## 6H-SiC [P63mc], -1.5% uniaxial strain along [0001]
Tersoff (force field) results
energy relative to the unstrained cell: 3.915 meV/atom
uniaxial stress, positive in tension: -8.133 GPa

## Ba2LuMn3O7 [Pmmm]
PBE+U results
lattice constant a: 3.888 Å
lattice constant b: 4.053 Å
lattice constant c: 11.81 Å

## LaBiO3 [R3c]
DFT (PBEsol) results
volume: 16.6 Å³/atom

## rock salt SrTe, +3% (001) biaxial strain, out-of-plane dimension fixed
DFT (PBEsol) results
remark: without LO-TO splitting
highest zone-center phonon frequency: 123 cm-1

## AuCuSn2 [P-3m1]
revPBE+SOC results
density of states within about 0.2 eV of the Fermi level: 0.316 states/eV per atom
mean Fermi velocity: 10.95 10⁵ m/s

## WO3 [P4/nmm], +2.25% uniaxial strain along [001], other dimensions held
PW91 results
remark: doubtful
mean electron effective mass: 0.24 m_e
measured: unstrained WO3 (P21/c): electron mass 0.9 m_e (298 K, approximate value)

## CoNiTe2 [P-3m1], at 10 GPa
DFT (PBE) results
lowest optical phonon at the zone centre (negative if imaginary): 116.1 cm⁻¹

## CoGe [Pnma, orthorhombic]
RPBE results
calculated band gap: 0.00 eV
measured: CoGe (P213): band gap 0 eV (metallic, no gap)

## CoFe₆Mn [P4/mmm, tetragonal], -1% biaxial strain parallel to (001)
PET-OMat-S (machine-learned potential) results
volume: 11.2 Å³/atom

## 2H-S₂Sn [P3̄m1, trigonal]
PBE+D3(BJ) results
volume: 22.6 Å³/atom

## PtZrP2 [P4/nmm]
DFT (PBE) results
density: 8.886 g/cm³
mean distance to the nearest neighbour: 2.636 Å
lattice constant a: 3.765 Å
lattice constant c: 9.183 Å
mean distance from the Pt site to its 8 nearest neighbours: 2.610 Å

## Bi₂CSe [Cm, monoclinic], same cell size and shape as Bi₂CTe
DFT (PBE) results
mean distance to the nearest neighbour: 2.545 Å
mean distance from the Se site to its 6 nearest neighbours: 3.213 Å